Calculated properties

At the DFT-r2SCAN level, Mn3 Rh1 (Cmcm) shows a volume per atom of 14 Å³/atom.
According to DFT-PBE, Ta2Nb3Si3B (Cmcm) has a volume per atom of 15 Å³/atom.
At the DFT-r2SCAN level, Bi2 Li3 Sn1 (I4_1/amd) shows a volume per atom of 24 Å³/atom.
According to DFT-r2SCAN, MnIr2 (P4/mmm) has a volume per atom of 14 Å³/atom.
According to r2SCAN+U, Cl3 Li1 Ni1 (Fddd) has a volume per atom of 19 Å³/atom.
At the DFT-PBE level, Hf1 Mo1 Ti1 (Imma) shows a volume per atom of 18 Å³/atom.
Experiment gives Li2WO4 (C2/c) a volume of 10.36 Å³/atom (diffraction). At the DFT-PBE level, Li2WO4 (I-4) (no spin) shows a volume per atom of 14 Å³/atom.
According to DFT-r2SCAN, Cu1 Sc1 Si2 (P4/nmm) has a volume per atom of 16 Å³/atom.
According to DFT-r2SCAN, As2 Ba1 O6 (I4_122) has a volume per atom of 13 Å³/atom.
According to DFT-r2SCAN, La2 N3 U1 (Immm) has a volume per atom of 17 Å³/atom.
At the r2SCAN+rVV10 level, F4 O1 Rb1 Ta1 (Immm) shows a volume per atom of 20 Å³/atom.
At the DFT-r2SCAN level, Hf1 O6 Re1 Sr2 (I4/m) shows a volume per atom of 13 Å³/atom.
According to r2SCAN+rVV10, La3Au3As4 (C2/m) has a volume per atom of 25 Å³/atom.
According to DFT-r2SCAN, Cl6 Cs2 Cu1 Sb1 (Fm-3m) has a volume per atom of 28 Å³/atom.
At the r2SCAN+D4 level, NH3S2O2 (Cm) shows a volume per atom of 12 Å³/atom.
At the DFT-PBE level, Ba2 C2 Ir1 (Pnma) shows a volume per atom of 23 Å³/atom.
According to DFT-PBEsol, Cs3 S4 Ti1 (Pmm2) has a volume per atom of 32 Å³/atom.
At the r2SCAN+rVV10 level, Eu3O4Br (Cmcm) shows a volume per atom of 18 Å³/atom.
According to DFT-r2SCAN, HoNiGe3 (Cmmm) has a volume per atom of 18 Å³/atom.
At the DFT-r2SCAN level, Bi3 F5 O4 Th1 (P4/n) shows a volume per atom of 14 Å³/atom.
According to r2SCAN+rVV10, Bi4Te3Se3 (R-3m) has a volume per atom of 35 Å³/atom.
At the DFT-r2SCAN level, Hg2 Pb2 Pd1 (P4/mnc) (spin polarisation off) shows a volume per atom of 26 Å³/atom.
At the DFT-r2SCAN level, C4 Cd3 Mg1 O12 (R-3) shows a volume per atom of 11 Å³/atom.
At the DFT-HSE06 level, Cu1 Hf1 K1 Se3 (Cmcm) shows a volume per atom of 24 Å³/atom.